DFT results

## Li2TmPd2 [I4/mmm], (001) facet
DFT-r2SCAN results
surface energy per unit area: 0.43 J/m2

## Hf4AlSi [P4/mcc]
DFT-r2SCAN results
magnetic moment per atom: 0.00 μB/atom

## Pd2Sb [I4/mmm]
DFT-r2SCAN results
V/N: 17.3 Å^3/atom

## K2CuAsSe4 [Fddd], (012) facet
DFT-r2SCAN results
remark: perhaps lowered by a distortion
surface energy per unit area: 0.19 J/m2

## Na2UTiO6 [P2_1/c], (001) facet
DFT-r2SCAN results
surface energy per unit area: 0.76 J/m2

## zinc-blende MgTe
r2SCAN+rVV10 results
V/N: 33.4 Å^3/atom
experiment: MgTe (P63mc): volume = 33.00 Å³/atom (diffraction)

## As2Te2Se [R-3m], F(i) center
a hydrogen-like model (on r2SCAN+rVV10's band mass) results
remark: a hydrogen-like estimate
acceptor transition level relative to the valence band maximum: 0.00 eV
deepest defect transition level, from the nearer of the VBM and CBM: 0.00 eV

## NaCuTe [P4/nmm], (113) facet
DFT-r2SCAN results
surface energy per unit area: 0.27 J/m2

## ZrNi5B2 [Immm], (103) surface
DFT-r2SCAN results
r²SCAN adsorption energy E_ads of molecularly adsorbed NH3: -1.28 eV

## MnNi3Ge2 [P2_1/m]
DFT-r2SCAN results
computed energy gap: 0.00 eV

## Ca3SnSe4 [P4/mmm], (110) facet
r2SCAN+rVV10 results
surface energy per unit area: 0.47 J/m2

## ScVO3 [Ibca], gap: HSE06, wavelength: 589, thickness: 500
r2SCAN+U with independent particles and HSE06's gap, at 589 nm results
index of refraction at λ = 589 nm (if hν is below the direct bandgap): 2.16
double refraction at 589 nm (if that is longer than the direct-gap wavelength): 0.086

## Ca2Eu2Mg2N [I4_1/amd]
r2SCAN+rVV10 results
density: 3.82 g/cc
energy relative to competing phases: 39 meV/atom
cohesive energy per atom: 2.98 eV per atom
DOS(EF): 1.12 per eV per atom

## Na2Ag4In3 [P-3m1], (10-10) facet
DFT-r2SCAN results
WF: 3.51 eV

## Ca8Mg8GeO4(AsO4)7F8 [C2], (001) surface
DFT-r2SCAN results
remark: may be polar
surface energy per unit area: 0.88 J/m2

## Mg2Cd2Te3Se [C2]
r2SCAN+rVV10 results
E_f: -0.84 eV per atom

## BaLu2Te4 [Pnma]
r2SCAN+rVV10 results
density: 6.98 g/cc
energy relative to competing phases: -43 meV/atom
cohesive energy per atom: 4.81 eV per atom

## Ho3Ga5O12 [Ia-3d]
DFT-r2SCAN results
remark: 4f moments left out
magnetic moment per atom: 0.00 μB/atom

## Ag7CuZn16B8O32 [I-42m]
r2SCANh results
E_f: -1.67 eV per atom

## Cs3IO5 [P4/nmm], (101) surface
DFT-r2SCAN results
ionization potential: 3.41 eV

## La3Au3Bi4 [I-43d], (310) surface
DFT-r2SCAN results
remark: may be polar
surface energy per unit area: 0.86 J/m2

## Ti4C3N [R-3m]
DFT-r2SCAN results
E_f: -1.25 eV per atom

## Na3GaS3 [P2_1/c]
DFT-r2SCAN results
V/N: 22.4 Å^3/atom

## BaPt2 [Fd-3m]
r2SCAN+rVV10 results
V/N: 20.9 Å^3/atom